How well do first-principles methods describe Cu2HfTe3 (C2/m)?

Volume: calculated: MACE-MPA-0 (machine-learned potential) 25.54 Å³/atom; DFT (PBE) 25.42 Å³/atom; r2SCAN meta-GGA 25.08 Å³/atom; DFT (PBEsol) 23.79 Å³/atom; SevenNet-0 (machine-learned potential) 25.48 Å³/atom; HSE06 hybrid DFT 25.1 Å³/atom; r²SCAN+rVV10 24.48 Å³/atom; BEEF-vdW 25.84 Å³/atom | expt.: 24.42 Å³/atom (diffraction)